Simulation summary

Compound	Symmetry	Case	Theory	Remark	Result	experimental value
LiTcF₆	Fm3̄m	-	MS1	-	near-Fermi-level density of states (DOS, window half-width ≈ 0.2 eV) 1.694 states/eV per atom	-
Ga₅AlSb₆	R3	-	r²SCAN-L	-	average electron effective mass 0.04 m_0	-
ordered Mg₀.₆Zn₀.₄S	R3m	-	PBEsol	-	static dielectric constant κ 7.7	-
InGaAlAs₃	Pmm2	-	PET-OMat-S (machine-learned potential)	-	heat of formation -0.33 eV atom⁻¹	-
In₃Se₂S₂	C2/m	-4.5% biaxial strain in the (001) plane, other dimensions held	r2SCAN	-	lowest optical-branch frequency at the BZ center (negative for an imaginary mode) 63.38 cm-1	-
Sc₂TiN₂	Immm	on the lattice of Sc2ZrN2	r2SCAN	-	mean nearest-neighbor separation 2.238 Å; average Ti-site bond length (4 nearest neighbors) 2.237 Å	-
AsCrF₆	R3̄	-	r²SCAN+rVV10	-	average electron effective mass 1.09 m_0	-
SrPd₂SiAs	I4mm	on the lattice of SrPd2SiP	SevenNet-0 (machine-learned potential)	without LO-TO splitting	highest-frequency Γ mode without LO–TO splitting 346 cm-1	-
Ba₃GaO	Pm3̄m	-	AM05	-	near-Fermi-level density of states (DOS, window half-width ≈ 0.4 eV) 0.804 states/eV per atom	-
ordered Sc₂Hf₀.₅Ti₀.₅In₃	I4/mmm	-	r2SCAN	doubtful: two programs disagree under PBEsol	net magnetic moment μ 0.28 μB per atom	-
KBrCl₂	R3̄m	+4.5% shear strain between [1-100] and [0001]	AM05	-	relative permittivity εr (electronic contribution, averaged over directions) 2.587; isotropically averaged refractive index n(λ → ∞) 1.608	-
TaNb3As4	C2	-	r2SCAN	-	volume per atom 17.5 Å³/atom	-
YHBrI	R3m	-	HSE06+D3(BJ)	-	second-order elastic constant C13 8.50 GPa; second-order elastic constant C33 42.39 GPa; second-order elastic constant C44 9.51 GPa; Poisson's ratio (Voigt–Reuss–Hill average) 0.236	-
LiZrPtIn	F4̄3m	-	vdW-DF3-opt2	-	volume per atom 17.2 Å³/atom	-
AgCuCdGeSe₄	I4̄	-	r2SCAN	doubtful	average lattice thermal conductivity at 300 K 1.395 W m-1 K-1; κ_lat ⊥ c at 300 K 1.493 W m-1 K-1; c-axis lattice thermal conductivity at 300 K 1.201 W m-1 K-1; direction-averaged lattice contribution to the thermal conductivity at 300 K with every element isotopically pure 1.403 W m-1 K-1	-
wurtzite GaAs	P63mc	-	LDA	-	lowest optical-branch frequency at the BZ center (negative for an imaginary mode) 55.08 cm-1	-
TbRu₂B₂	I4/mmm	-	HSE12	-	lowest optical-branch frequency at the BZ center (negative for an imaginary mode) 90.34 cm-1	-
Ta₃TiW₄	P4/mmm	-	HSE06	-	heat of formation -0.01 eV atom⁻¹	-
In₂SnS	I4̄2d	-	LDA	-	heat of formation -0.23 eV atom⁻¹	-
TaZrCrMo₃	R3m	-	HISS	-	volume per atom 16.5 Å³/atom	-
ordered Ga₀.₇₅Al₀.₂₅P₀.₂₅As₀.₇₅	Pmm2	+0.75% uniaxial strain along [010]	PET-OMat-S (machine-learned potential)	-	volume per atom 23.1 Å³/atom	-
WTaRh₆	P6̄m2	-	HSE06	-	near-Fermi-level density of states (DOS, window half-width ≈ 0.2 eV) 0.488 states/eV per atom	-
Sr₂ScAlO₆	Fm3̄m	-	PET-OMAD-S (machine-learned potential)	without LO-TO splitting	highest-frequency Γ mode without LO–TO splitting 738 cm-1	-
Heusler GdPd₂In	-	-	PBEsol+U+SOC	-	net magnetic moment μ 1.80 μB per atom	-
TaVSn2	Imm2	-	PET-MAD-S 1.6 (machine-learned potential)	-	heat of formation -0.02 eV atom⁻¹	-
Ca₅B₃O₉F	Cm	at 8 GPa	r2SCAN	-	lattice parameter a 7.964 Å; cell parameter along the b axis 15.65 Å; unit-cell edge length c 3.438 Å; density 3.123 g/cm³; mean nearest-neighbor separation 1.662 Å; shortest F–X distance (X in the first shell) 2.304 Å	Ca5B3O9F (Cm): a = 8.129, b = 16.051, c = 3.539 Å (diffraction structure determination, on the paper's own axes)
Sn₂Se	P6₃/mmc	-	r2SCAN	-	volume per atom 26.5 Å³/atom	-
Pt₅Ag	P4/mmm	-	HSE06	without LO-TO splitting	highest-frequency Γ mode without LO–TO splitting 191 cm-1	-
Ti2VBi	P4/mmm	-	PBEsol	-	volume per atom 17.3 Å³/atom	-
1T-palladium diselenide	-	-	HSE06	without LO-TO splitting	highest-frequency Γ mode without LO–TO splitting 249 cm-1	PdSe2 (orthorhombic puckered pentagonal layered, Pbca): highest zone-centre phonon = 271.5 cm⁻¹ (300 K, Raman)
ordered In₂CS₀.₅Se₀.₅	I4̄	-	HSE06	doubtful: it includes the strain energy of another functional's geometry	heat of formation 0.11 eV atom⁻¹	-
BeO	P42/mnm	+1.5% biaxial strain in the (110) plane	optPBE-vdW	-	theoretical minimum direct band gap 7.005 eV	unstrained BeO (P63mc): band gap = 10.6 eV